DFT results

formula & symmetry & system & functional & remark & computed band gap [eV] & experiment \\
\hline
Ti$_{2}$N$_{2}$S & I4/mmm & on the lattice of Hf2N2S & WC & doubtful: the gap is so narrow that the bands may be crossed or inverted & 0.07 & - \\
SbP3 & R32 & on the lattice of AsP3 & hybrid DFT (HSE06) & - & 0.00 & - \\
Mg$_{6}$CuGa & I4/mmm & - & OFR2 & - & 0.00 & - \\
ScZr$_{4}$TiSi$_{4}$ & P4/m & - & hybrid DFT (HSE06) & - & 0.00 & - \\
Ba$_{2}$GeSe$_{4}$ & Ama2 & -2.4% biaxial strain in the (001) plane & HISS & - & 2.98 & - \\
Cu$_{2}$ZnSiS$_{4}$ & Pc & +2% uniaxial strain along [100], other dimensions held & hybrid DFT (HSE06) & - & 2.91 & unstrained Cu2ZnSiS4 (wurtz-stannite, Pmn21): band gap 2.97 eV (300 K, indirect) \\
KCsMg$_{2}$As$_{2}$ & P4mm & - & rMGGAC & - & 2.22 & - \\
SSb2SeTe & Cc, #9 & - & r2SCAN+D3(BJ) & - & 1.24 & - \\
ZnIn$_{2}$Se$_{4}$ & Fd$\bar{3}$m & - & DFT (r2SCAN) & - & 0.75 & ZnIn2Se4 (I-4): band gap 1.82 eV \\
CdPd$_{5}$As & P4/mmm & - & DFT (r2SCAN) & - & 0.00 & - \\
Mg2Pt3As & R-3m & on the lattice of Mg2Ni3As & hybrid DFT (HSE06) & - & 0.00 & - \\
PtAg3 & Pm-3m & at 2 GPa & DFT (PBEsol) & - & 0.00 & - \\